DFT results

At the evGW0@r2SCAN level, PbSb2O6 (space group C2/m) shows a calculated smallest direct gap of 4.500 eV. At the HSE06 level, BaCu2GeSe4 (space group I222) ((001) biaxial strain, ε_∥ = +1.5%, ε_⊥ = 0) shows a calculated smallest direct gap of 1.370 eV, an energy relative to the unstrained cell of 2.879 meV/atom and a mean in-plane stress, positive in tension of 1.131 GPa. When unstrained BaCu2GeSe4 (P3121) is measured, the band gap is 1.88 eV (powder). At the GGA-PBEsol level, Ba4Zr3PbO12 (space group Im-3m) shows an energy of formation of -2.98 eV/atom. At the r²SCAN level, HfPd (space group P4/nmm) (remark: doubtful) shows a mean Fermi velocity of 2.689 10⁵ m/s. According to rVV10, MgBiSbF8 (space group Cm) (remark: without LO-TO splitting) has a top optical phonon of 522 cm-1. At the HSE06 level, SrCaBi2O6 (space group R3) shows a calculated band gap of 3.43 eV. At the SevenNet-0 (machine-learned potential) level, Sr2BaIn (space group P4mm) shows a shear modulus (Hill average) of 7.78 GPa, a Young's modulus (Hill average) of 20.37 GPa, an elastic constant C11 of 28.72 GPa, an elastic constant C12 of 11.69 GPa, an elastic constant C13 of 13.89 GPa and an elastic constant C33 of 24.72 GPa. At the r²SCAN level, BaRu (space group P63/mmc) shows a volume of 29.7 Å³/atom. According to r2SCAN+SOC, TiTaC (space group P2_1/m) has a volume of 13.5 Å³/atom. According to r²SCAN, Mg2In2O5 (space group R3m) has a lowest optical phonon at the zone centre (negative if imaginary) of 66.28 cm⁻¹, a mean electronic relative permittivity of 3.661, a long-wavelength refractive index (mean over directions) of 1.913 and a birefringence (extraordinary less ordinary index) of -0.060. According to GGA-PBEsol, Ti5Mn3Ge4 (space group C2/m) has a Poisson's ratio (Hill average) of 0.303, a longitudinal speed of sound in a polycrystal of 6.019 km/s, a transverse speed of sound in a polycrystal of 3.197 km/s and an elastic Debye temperature of 437.5 K. At the vdW-DF-cx level, CdAu2Sn (space group Fm-3m) shows a density of states within about 0.2 eV of the Fermi level of 0.373 states/eV per atom and a mean Fermi velocity of 11.63 10⁵ m/s. At the GGA-PBEsol level, GaAl3AsSb3 (space group Amm2) (pressure: 4 GPa) shows a lowest optical phonon at the zone centre (negative if imaginary) of 33.17 cm⁻¹. According to r2SCAN+rVV10, In3GaSe3S (space group R3m) (at 2 GPa) has a calculated smallest direct gap of 0.880 eV. At the GGA-PBEsol level, BaCuGaSi2 (space group I-4m2) shows an elastic constant C33 of 135.6 GPa, an elastic constant C44 of 50.38 GPa, a Poisson's ratio (Hill average) of 0.253, a longitudinal speed of sound in a polycrystal of 4.926 km/s, a transverse speed of sound in a polycrystal of 2.832 km/s and an elastic Debye temperature of 349.8 K. At the SCAN+rVV10 level, Cr2MoMn (space group R-3m) (remark: doubtful) shows a net moment of 0.15 μB/atom. According to r2SCAN+D3(BJ), SiAsH (space group P3m1) has an energy of formation of -0.03 eV/atom. At the LDA level, lithium niobate-type MgTiO3 shows a mean electron mass of 1.84 m_e. According to PET-OMat-S (machine-learned potential), B5N2PAs2 (space group Cm) has an energy of formation of -0.06 eV/atom. According to rMS-RPBEl, Fr2Se3 (space group Cmc2_1) has a hole mass (harmonic mean over directions) of 4.435 m_e. At the r²SCAN level, BeZn3Te4 (space group P-4m2) shows a lowest optical phonon at the zone centre (negative if imaginary) of 51.41 cm⁻¹, a mean electronic relative permittivity of 7.586 and a long-wavelength refractive index (mean over directions) of 2.754. At the LDA level, Rb3AuI2 (space group I4/mmm) shows a bulk modulus of 15 GPa. According to r²SCAN, IrAsTe (space group Pmn21) (+2% biaxial strain in the (100) plane, other dimensions held) has a lowest optical phonon at the zone centre (negative if imaginary) of 96.84 cm⁻¹. At the HSE06 level, Ba2CoGa (space group R3m) (remark: doubtful) shows a mean Fermi velocity of 2.567 10⁵ m/s.